Simulation summary

According to HSE12, CuCrSe2 (space group R3m) has a largest local spin magnetic moment μ_spin of 3.166 μB.

According to DFT (r2SCAN), the Zr-Pt compound Zr3Pt (space group Pm-3n) (at the lattice parameters of Ti3Pt) has an electron-phonon interaction constant lambda of 0.980 and an electron mean free path at 300 K of 2.440 nm.

As measured, Ge3Si7 (alloy, Fd-3m) has a highest zone-centre phonon of 499 cm⁻¹ (film, Raman). According to Tersoff (force field), Ge3Si7 (space group Imm2) (-0.5% uniaxial strain along [010]) (remark: without LO-TO splitting) has a highest Γ-point phonon frequency of 523 cm-1.

According to DFT-PBEsol, MgHgZn2Te4 (magnesium mercury zinc telluride) (space group R3m) has a direction-averaged hole mass mh (harmonic mean) of 0.161 m0, a polycrystalline shear modulus in the Voigt-Reuss-Hill approximation of 16.44 GPa, a VRH Young's modulus of 43.77 GPa, a C11 of 66.92 GPa and a C12 of 33.26 GPa.

At the DFT (r2SCAN) level, TiTa3Zr2N6 (titanium tantalum zirconium nitride) (space group R32) shows a theoretical density of 10.91 g/cm3, an average nearest-neighbour interatomic distance of 2.197 Å, a unit cell dimension a of 5.228 Å, a unit-cell parameter c of 16.53 Å and a ⟨d⟩ from the Zr site to its 6 NNs of 2.261 Å.

At the HSE12s level, the Sc-Cd compound ScCd2 (space group P6/mmm) shows a calculated band gap of 0.00 eV.

According to SevenNet-0 (machine-learned potential), K2FCl (space group R-3m) (remark: without LO-TO splitting) has a highest Γ-point phonon frequency of 181 cm-1.

At the DFT (r2SCAN) level, Ca2RuZnO6 (calcium ruthenium zinc oxide) (space group I4/m) (at the lattice parameters of Sr2RuZnO6) (remark: without LO-TO splitting) shows a highest Γ-point phonon frequency of 700 cm-1.

At the DFT (r2SCAN) level, Gd2Si2O7 (space group C2/m) (at 5 GPa) (remark: without LO-TO splitting) shows a highest Γ-point phonon frequency of 1081 cm-1.

In experiments on unstrained MnCu4In (P63mc), the ordered moment is 4.5 μB (for Mn, at 22 K, by neutron diffraction). At the DFT (r2SCAN) level, the Mn-Cu-In compound MnCu4In (space group F-43m) (uniaxial strain ε = +2% along [110]) shows a density of states within about 0.2 eV of the Fermi energy of 0.323 states/eV per atom, a spin polarisation in the vicinity of the Fermi level of 23.98 %, a largest local spin magnetic moment μ_spin of 4.302 μB, an energy relative to the unstrained structure of 2.187 meV per atom and a uniaxial stress σ (positive in tension) of 2.647 GPa.

According to DFT (r2SCAN), H4SnNI3 (space group R3) has a calculated Eg (direct) of 2.154 eV.

According to MACE-MPA-0 (machine-learned potential), Y2CoPtB (yttrium cobalt platinum boride) (space group P4/mmm) ((110) in-plane biaxial strain of +1.5%) has an atomic volume of 18.9 A^3/atom.

According to GLLB-SC, Ca3Al2As4 (calcium aluminum arsenide) (space group C2/c) ((010) in-plane biaxial strain of +1.2%) has a calculated band gap of 2.34 eV.

According to DFT-PBEsol, Pb4CGe3 (space group P3m1) has a calculated band gap of 0.00 eV.

According to DFT-PBEsol, Ag2BiGaSe4 (space group I-4) has a calculated Eg (direct) of 1.451 eV.

At the hybrid DFT (HSE06) level, ordered Sn0.5Ge0.25Si0.25 (space group P-4m2) ((001) in-plane biaxial strain of -0.5%) shows a calculated band gap of 0.61 eV.

At the hybrid DFT (HSE06) level, Ca3PbO5 (calcium lead oxide) (space group P-43m) shows a calculated Eg (direct) of 1.957 eV and a direction-averaged hole mass mh (harmonic mean) of 1.686 m0.

At the MACE-MPA-0 (machine-learned potential) level, MgLa2ZrO6 (space group C2/m) shows a bulk elastic modulus of 127 GPa.

At the DFT (r2SCAN) level, Rb2AuI (space group Cmcm) shows a direction-averaged hole mass mh (harmonic mean) of 1.043 m0.

According to DFT (r2SCAN), La3AlC (lanthanum aluminum carbide) (space group Pm-3m) has a unit cell dimension a of 5.216 Å, a theoretical density of 5.332 g/cm3, an average nearest-neighbour interatomic distance of 2.824 Å and a mean La–neighbor distance (2 nearest neighbors) of 2.608 Å.

According to DFT (r2SCAN), Ag3CeBi2 (space group P-3m1) has a density of states within about 0.2 eV of the Fermi energy of 0.031 states/eV per atom, a spin polarisation in the vicinity of the Fermi level of -26.18 % and a largest local spin magnetic moment μ_spin of 1.064 μB.

At the DFT (LDA) level, Pb3ZnS2Se2 (space group R3m) shows a lowest optical phonon frequency at Γ (imaginary shown as negative) of 40.46 cm-1.

According to DFT (r2SCAN), Mg2HfTiO6 (magnesium hafnium titanium oxide) (space group R3) has a ΔHf of -3.32 eV atom⁻¹.

According to vdW-DF-cx, CsOsF6 (cesium osmium fluoride) (space group R-3) (uniaxially strained by +3% along [1-100], zero transverse strain) has a total magnetic moment per atom of 0.38 μB per atom.